Simulation summary

1. MgAl2H8, neutral Al vacancy in a sheet, 44-atom cell: PBE+D3(BJ) net spin magnetisation per cell 3 μ_B, maximum site-projected spin moment 0.372 μ_B
2. Mg6S5Se (P3m1), Sb substituting for Se, 1 in 4: DFT-LDA (remark: doubtful: the moment doesn't fit the electron count, so bands are partly filled on this k-mesh) net spin magnetisation per cell 0.556 μ_B, maximum site-projected spin moment 0.152 μ_B
3. Hg2ZnTe3 (Imm2): DFT (PBE) enthalpy of formation -0.26 eV/atom
4. PtSeTe (P-3m1), (10-10) surface, 17.0 Å film: PW91 workfunction 5.18 eV
5. Sc5InN6 (scandium indium nitride) (C2/m, No. 12): DFT (PBE) minimum interatomic distance 2.212 Å
6. LaLuN2 (P4/mmm), (110) surface, 12.4 Å film: HSE03 (remark: doubtful: the k-points may have missed a band edge, or a crossing of bands) EA 2.55 eV
7. zinc-blende InSb (F-43m), (110) surface, 4.6 Å film: r2SCAN+rVV10 (remark: doubtful: it includes the strain energy of another functional's geometry) γ_surf 0.47 J/m2
8. ordered Na0.5K0.5Cl (11-20) surface (R-3m, No. 166), 4.3 Å film: HSE06@PBE EA 1.44 eV
9. α-SnO (P4/nmm), sheet, 1 layer: BLYP valence band maximum below the vacuum level 5.18 eV [expt.: SnO (P4/nmm): ionisation energy 4.65 eV (film, p-type, measured in air, photoelectron spectroscopy in air)]
10. GaAlNAs (R3m), (11-20) surface, 5.3 Å film: DFT (PBE) EA 4.23 eV
11. ordered Sr0.5Ca0.5Te (110) surface (P4/mmm, No. 123), 9.7 Å film: DFT (PBEsol) γ_surf 0.34 J/m2
12. rutile SnO2 (001) surface, 8.0 Å film: DFT-LDA (remark: doubtful: it includes the strain energy of another functional's geometry) γ_surf 2.31 J/m2
13. InAl3B2N6 (P1, No. 1): DFT (PBEsol) m_e* 0.42 m_0
14. AlInO3 (C2/m): DFT (PBE) (remark: doubtful: the cell and its end members may not have kept one structure) mixing energy relative to In2O3 and Al2O3 in the C2/m structure -15.03 meV per atom
15. OsRuAl4 (C2/m), (100) surface, 4.2 Å film: MS2 workfunction 3.39 eV
16. Li2NbBiO6 (R-3), (11-20) surface, 7.9 Å film: PBE0@PBE valence band maximum below the vacuum level 8.76 eV
17. wurtzite InAs (10-10) surface, 3.7 Å film: DFT (PBEsol) EA 3.70 eV [expt.: InAs (F-43m): electron affinity 4.9 eV]
18. Co-Ag-Cu compound CoAg2Cu (C2/m, No. 12), (010) surface, 8.0 Å film: PW91 (remark: doubtful: it includes the strain energy of another functional's geometry) γ_surf 1.16 J/m2
19. MgCu5S6 (Cm): PBEsol+D3(BJ) electronic density of states near the Fermi level (within about 0.4 eV) 0.746 states/eV per atom
20. beta-GaInO3 (001) surface, 11.8 Å film: r2SCAN meta-GGA γ_surf 1.58 J/m2
21. AgPS3 (110) surface (C2/m, No. 12), 5.7 Å film: HSE06@PBE calculated energy band gap 2.75 eV
22. w-BN (P63mc), Zn substituting for B, 1 in 18: DFT-LDA (remark: doubtful) net spin magnetisation per cell 0.376 μ_B, maximum site-projected spin moment 0.076 μ_B
23. Zr-Ga compound ZrGa2 (Cmmm, No. 65): DFT (PBE) volume 18.0 Å³ per atom [expt.: volume 17.69 Å³/atom (diffraction)]
24. Al6VGaO12 (R3): SevenNet-l3i5 (machine-learned potential) volume 9.2 Å³ per atom